orthorhombic In<sub>2</sub>GaPdIr<sub>2</sub>Ta<sub>3</sub> (space group Amm2, orthorhombic); DFT (r2SCAN); DOS near E<sub>F</sub> (about ±0.4 eV) 0.458 states/eV per atom
hexagonal SnZr<sub>4</sub>C<sub>2</sub>Se (space group P-6m2, hexagonal); hybrid DFT (HSE06) (remark: doubtful); DOS near E<sub>F</sub> (about ±0.4 eV) 0.233 states/eV per atom
TaCoSi (space group Pnma), Hf substituting for Ta, 1 in 8; v2-sregTM; DOS near E<sub>F</sub> (about ±0.4 eV) 0.470 states/eV per atom
ZrCo3Si2 (space group C2/m); DFT-PBEsol; DOS near E<sub>F</sub> (about ±0.4 eV) 0.724 states/eV per atom
trigonal Al<sub>6</sub>Cu<sub>3</sub>Ru (space group P3m1, trigonal); DFT (LDA); DOS near E<sub>F</sub> (about ±0.4 eV) 0.219 states/eV per atom
trigonal CoFe<sub>4</sub>Mn (space group P3m1, trigonal); r2SCAN+rVV10; DOS near E<sub>F</sub> (about ±0.4 eV) 1.285 states/eV per atom
triclinic Zr<sub>4</sub>N<sub>3</sub> (space group P-1, triclinic), titanium-for-zirconium substitution (5-fold site), substituted fraction x = 1/16; WC; DOS near E<sub>F</sub> (about ±0.4 eV) 0.385 states/eV per atom
orthorhombic AlPd<sub>5</sub>Sc<sub>2</sub> (space group Pbam, orthorhombic), neutral palladium vacancy (next to 2 Al, 6 Pd and 4 Sc), simulation box of 32 atoms; hybrid DFT (HSE06); DOS near E<sub>F</sub> (about ±0.4 eV) 0.377 states/eV per atom
tetragonal CoIrW<sub>2</sub> (space group P4/mmm, tetragonal), iron-for-cobalt substitution, substituted fraction x = 1/8; hybrid DFT (HSE06); DOS near E<sub>F</sub> (about ±0.4 eV) 0.378 states/eV per atom
trigonal AgCo (space group P-3m1, trigonal); OFR2; DOS near E<sub>F</sub> (about ±0.4 eV) 0.741 states/eV per atom; spin polarization P close to the Fermi level -61.24 %; max. atomic spin moment m<sub>s</sub> 1.906 μB
Hf2NbCN2 (space group I4mm), Zr substituting for Hf (next to 4 C and 2 N), 1 in 10; DFT-PBEsol; DOS near E<sub>F</sub> (about ±0.4 eV) 0.307 states/eV per atom
Zr5TaC2N4 (space group P-6m2), neutral C vacancy, 48-atom cell; DFT-PBEsol; DOS near E<sub>F</sub> (about ±0.4 eV) 0.271 states/eV per atom
MnFe4CoNi2 (space group P2/m), neutral Fe vacancy (next to 2 Co, 4 Fe, 2 Mn and 4 Ni), 32-atom cell; DFT (r2SCAN); DOS near E<sub>F</sub> (about ±0.4 eV) 0.853 states/eV per atom; spin polarization P close to the Fermi level -55.53 %; M<sub>tot</sub> per cell 65.54 μB; max. atomic spin moment m<sub>s</sub> 3.152 μB
tetragonal IrRuYSi<sub>2</sub> (space group I-4m2, tetragonal), palladium-for-ruthenium substitution, 20% Pd doping; DFT-PBEsol; DOS near E<sub>F</sub> (about ±0.4 eV) 0.363 states/eV per atom
monoclinic PdTi<sub>8</sub>Si<sub>2</sub>Sb<sub>4</sub> (space group C2, monoclinic), neutral antisite palladium on the antimony sublattice, simulation box of 30 atoms; HSE12s; DOS near E<sub>F</sub> (about ±0.4 eV) 0.683 states/eV per atom
tetragonal BiPd<sub>2</sub>La<sub>2</sub> (space group P4/mbm, tetragonal); hybrid DFT (HSE06); DOS near E<sub>F</sub> (about ±0.4 eV) 0.502 states/eV per atom
TiNb2Mo (space group Fm-3m), Sn substituting for Nb, 1 in 32; HISS; DOS near E<sub>F</sub> (about ±0.4 eV) 1.075 states/eV per atom
La4SbTe2Se (space group P2/m); hybrid DFT (HSE06); DOS near E<sub>F</sub> (about ±0.4 eV) 0.427 states/eV per atom
tetragonal La<sub>2</sub>AsTe (space group P4/mmm, tetragonal); hybrid DFT (HSE06); DOS near E<sub>F</sub> (about ±0.4 eV) 0.364 states/eV per atom
D022 Pt<sub>3</sub>V, lithium-for-platinum substitution (site 2 of 2), substituted fraction x = 1/24; DFT (r2SCAN); DOS near E<sub>F</sub> (about ±0.4 eV) 0.804 states/eV per atom; spin polarization P close to the Fermi level 38.16 %; M<sub>tot</sub> per cell 8.234 μB; max. atomic spin moment m<sub>s</sub> 1.412 μB
tetragonal AgPt<sub>2</sub>Se<sub>4</sub> (space group I4<sub>1</sub>/amd, tetragonal), palladium-for-platinum substitution, substituted fraction x = 1/8; DFT-PBEsol; DOS near E<sub>F</sub> (about ±0.4 eV) 0.439 states/eV per atom
ZnV2O4 (space group I41/amd); vdW-DF2 (remark: not the ground state); DOS near E<sub>F</sub> (about ±0.4 eV) 0.629 states/eV per atom; spin polarization P close to the Fermi level 69.29 %; max. atomic spin moment m<sub>s</sub> 1.705 μB; vs lab value: ordered moment 0.65 μB (for V, 1.8 K, neutron powder diffraction)
monoclinic molybdenum monoboride (MoB) (space group C2/c, monoclinic), magnesium-for-molybdenum substitution, substituted fraction x = 1/14; DFT-PBEsol; DOS near E<sub>F</sub> (about ±0.4 eV) 0.412 states/eV per atom
Pt2Ge (space group P31m), Bi substituting for Ge (site 1 of 2), 1 in 18; GAM; DOS near E<sub>F</sub> (about ±0.4 eV) 0.206 states/eV per atom